DFT results

With DFT (r2SCAN), we obtain for V2WRe2 (R-3m) a density of 15.32 g/cm^3, a ⟨dNN⟩ of 2.627 Å, a lattice constant a of 4.317 Å, a cell parameter along the c axis of 13.26 Å and a mean distance between the rhenium site and the 8 closest atoms of 2.649 Å. With DFT (r2SCAN), we obtain for MgCo4Ga3 (P4/mmm, #123) a density of 8.264 g/cm^3, a ⟨dNN⟩ of 2.465 Å, a lattice constant a of 4.048 Å, a cell parameter along the c axis of 5.753 Å and a mean distance between the gallium site and the 12 closest atoms of 2.602 Å. With DFT (r2SCAN), we obtain for Sr2CrReO6 (Fm-3m) (remark: doubtful) a density of 7.035 g/cm^3, a ⟨dNN⟩ of 2.121 Å, a lattice constant a of 7.835 Å and a mean distance between the chromium site and the 6 closest atoms of 1.958 Å. As measured, it has a = 7.815 Å (powder, X-ray diffraction). Calculations on C16H12N8Te2 (P-1) with r2SCAN+D3(BJ) yield a density of 2.232 g/cm^3, a ⟨dNN⟩ of 1.207 Å, a lattice constant a of 5.812 Å, a cell parameter along the c axis of 9.938 Å and a mean distance between the tellurium site and the 2 closest atoms of 2.087 Å. With DFT (r2SCAN), we obtain for ScNbO4 (scandium niobate) (I41/a, #88) a density of 5.092 g/cm^3, a ⟨dNN⟩ of 1.932 Å, a lattice constant a of 5.006 Å, a cell parameter along the c axis of 10.51 Å and a shortest Nb–X distance (X any atom) of 1.885 Å. Calculations on Pb3Zn3S4Te2 (P3m1, #156) with DFT (r2SCAN) yield a density of 5.779 g/cm^3, a ⟨dNN⟩ of 2.595 Å, a lattice constant a of 3.999 Å, a cell parameter along the c axis of 24.92 Å and a mean distance between the lead site and the 4 closest atoms of 3.029 Å. Calculations on WZn7 (Fm-3m) with DFT (PBEsol) yield a density of 9.438 g/cm^3, a ⟨dNN⟩ of 2.712 Å, a lattice constant a of 7.671 Å and a mean distance between the tungsten site and the 12 closest atoms of 2.712 Å. With DFT (r2SCAN), we obtain for Al4NSb3 (Cm, #8) a density of 4.026 g/cm^3, a ⟨dNN⟩ of 2.343 Å, a lattice constant a of 7.738 Å, a cell length b of 3.885 Å, a cell parameter along the c axis of 13.91 Å and a conventional-cell β of 106.1 deg.